Computed values

PBE gives a (0001)-oriented surface of geikielite (magnesium metatitanate) (film thickness 9.4 Å) an E_vac − E_VBM of 4.28 eV.
LAK predicts that orthorhombic ZnSn2O5(001) (Cmcm) (film thickness 15.6 Å) has an E_vac − E_VBM of 6.80 eV.
r2SCAN predicts that monoclinic zinc tungstate(010) (film thickness 11.4 Å) has an E_vac − E_VBM of 7.45 eV.
PBE predicts that monoclinic MnVO4(001) (P21/c) (film thickness 4.9 Å) has an E_vac − E_VBM of 6.43 eV.
PBE predicts that a (001)-oriented surface of cubic tin(IV) sulfide (SnS2) (Fd-3m) (film thickness 5.3 Å) has an E_vac − E_VBM of 5.94 eV. Experiment gives SnS2 (2H polytype, hexagonal layered, P-3m1) an ionisation energy of 6.44 eV (single crystal, (001) face, 300 K, XPS valence band and secondary electron cut-off).
HSE06 gives a sheet of indium monotelluride (InTe) an E_vac − E_VBM of 5.75 eV.
LDA predicts that the (11-20) surface of SnGe2S3 (P3m1) (5.8 Å film) has an E_vac − E_VBM of 4.90 eV.
revPBE+D3(BJ) gives the (11-20) surface of Cd2SSe (P3m1) (8.6 Å film) an E_vac − E_VBM of 5.85 eV.